Simulation summary

Compound & Symmetry & System & Method & Computed minimum direct energy gap [eV] & experiment \\
\hline
monoclinic Ag$_5$Ti$_2$F$_{13}$ & C2/m & +1.5% biaxial strain parallel to (001), zero out-of-plane strain & DFT (PBEsol) & 1.816 & - \\
monoclinic GeSiO$_4$ & P2$_1$ & - & HSE06@PBE & 6.479 & - \\
orthorhombic BaPbZr$_2$O$_6$ & Amm2 & at 3 GPa & SCAN & 4.248 & - \\
orthorhombic InAl$_5$P$_2$As$_4$ & Pmm2 & (010) biaxial strain, ε = +1.2% & HSE06@PBE & 2.055 & - \\
monoclinic In$_4$Al$_2$P$_5$Sb & Pm & uniaxial strain ε = -4.5% along [001] & DFT (PBEsol) & 0.433 & - \\
trigonal PbZnO$_2$ & P3m1 & at 0.5 GPa & HSE06@PBE & 2.417 & - \\
β-SiC & - & - & GW (G0W0 from PBE) & 5.608 & smallest direct gap = 6.0 eV (cubic, 300 K) \\
monoclinic MgGeO$_3$ & C2/m & (001) biaxial strain, ε = +2% & PBE0@PBE & 5.244 & unstrained MgGeO3 (Pbca): optical gap = 5.68 eV (polycrystal, 295 K, diffuse reflectance) \\